We ran LDA+SOC on white tin (tin) (remark: without LO-TO splitting) and found that its ω_max(Γ) is 135 1/cm. As measured, it has a highest zone-centre phonon of 126.6 cm⁻¹ (β-Sn, Γ5 mode, zero-pressure value of fit to pressure data, Raman spectroscopy).
When IrRhZnGa (F-43m, cubic) (+3% biaxial strain in the (110) plane) is calculated with r2SCAN (remark: without LO-TO splitting), the ω_max(Γ) is 222 1/cm.
We ran r2SCAN on PdSe2F (C2221, orthorhombic) (remark: without LO-TO splitting) and found that its ω_max(Γ) is 313 1/cm.
When Na2PtI6 (R-3, rhombohedral) (+3% uniaxial strain along [11-20], other dimensions held) is calculated with r2SCAN+D3(BJ) (remark: without LO-TO splitting), the ω_max(Γ) is 176 1/cm.
When MgTiCuZn (F-43m) (at 20 GPa) is calculated with r2SCAN (remark: without LO-TO splitting), the ω_max(Γ) is 360 1/cm.
When Sc2SeS (R-3m, rhombohedral) is calculated with LDA (remark: without LO-TO splitting), the ω_max(Γ) is 369 1/cm.
We ran HSE06 on L12 Pt3Ag (Pm-3m) (-1.6% uniaxial strain along [001]) (remark: without LO-TO splitting) and found that its ω_max(Γ) is 206 1/cm.
We ran r2SCAN on Ca3WO6 (P21/c) (+2.25% shear strain between [100] and [010]) (remark: without LO-TO splitting) and found that its ω_max(Γ) is 815 1/cm. In experiments on unstrained Ca3WO6 (P21/c), the highest zone-centre phonon is 811 cm⁻¹ (powder, Raman).
We ran PBEsol on orthorhombic iron disulfide (remark: without LO-TO splitting) and found that its ω_max(Γ) is 481 1/cm. In experiments on it, the highest zone-centre phonon is 455 cm⁻¹ (Raman scattering).
We ran PET-MAD-S 1.6 (machine-learned potential) on Sn9Si (R3m, rhombohedral) (+3% biaxial strain in the (0001) plane, other dimensions held) (remark: without LO-TO splitting) and found that its ω_max(Γ) is 300 1/cm.
When Pd8Zn (I4/mmm, tetragonal) is calculated with GFN1-xTB (tight binding) (remark: without LO-TO splitting), the ω_max(Γ) is 162 1/cm.
We ran PBEsol on anti-ReO3 copper nitride (+1.6% biaxial strain in the (110) plane) (remark: without LO-TO splitting) and found that its ω_max(Γ) is 685 1/cm. In the lab, Cu3N (cubic anti-ReO3, Pm-3m) shows a highest zone-centre phonon of 629.1 cm⁻¹ (film, FTIR reflectivity and transmissivity).